First-principles data

formula  symmetry  method  remark  net moment [μB per atom]  expt.
Li2NiGe  R-3m  r²SCAN  -  0.00  -
NbHg  P4/nmm  r²SCAN  -  0.00  -
Rb2CoFeS4  C2  r²SCAN  -  0.12  -
Y2NiSi2  Cmcm  r²SCAN  -  0.00  -
Y3Au4In5  P-43m  r²SCAN  -  0.00  -
Rb4Nb3VO12  I4mm  r2SCAN+rVV10  -  0.00  -
cesium magnesium phosphate  Pnma  r²SCAN  -  0.00  -
ScVIr2  I4/mmm  GGA-PBE  -  0.00  -
strontium tantalum oxynitride  Imma  r²SCAN  -  0.00  -
FeAl2Cl8  C2/m  r2SCAN+rVV10  -  0.00  -
KLiSi2O5  P21  r²SCAN  -  0.00  -
VFe4Al8  I4/mmm  r²SCAN  -  0.36  -
La6Lu3Ir  P63/mmc  r²SCAN  -  0.00  -
Fe2GeN3  Imm2  r²SCAN  -  0.00  -
Ag2V3SeS6  P-62m  r²SCAN  the magnetic order is undecided  0.00  -
Ag2CuO4  P4/m  r²SCAN  -  0.00  -
BaNi2(PO4)2  R-3  r²SCAN  -  0.00  -
AgNb2Te4  Pm  r2SCAN+rVV10  -  0.00  -
CePd6Sb  Fm-3m  r²SCAN  the magnetic order is undecided  0.07  -
PbSc2O4  Cmcm  r²SCAN  -  0.00  -
Mn3O4  Pbam  r2SCAN+U  -  0.00  Mn3O4 (spinel, I41/amd): saturation moment per atom 0.2643 μB (single crystal, magnetometry)
BeCN2H(NH2)  Cc  GGA-PBE  -  0.00  -
zirconium diselenide  P-3m1  GGA-PBE  -  0.00  -
RbErBeO3  P63/mmc  r²SCAN  4f moments left out  0.00  -
YTi3Se  P4/nmm  optB86b-vdW  -  0.00  -
Cs2Rb3AgAu4  R-3m  r2SCAN+rVV10  -  0.00  -
Tl2TeBr6  Fm-3m  GGA-PBE  -  0.00  -
MnGeO3  C2/m  r2SCAN+U  -  0.00  -
SnSiO3  R3m  GGA-PBE  -  0.00  -
NiCoO2  Fd-3m  PBE+U  the magnetic order is undecided  0.00  -
nickel iodide  Fd-3m  r2SCAN+rVV10  -  0.00  -
Sr2Fe3O4Cl2  I4/mmm  r²SCAN  -  0.00  -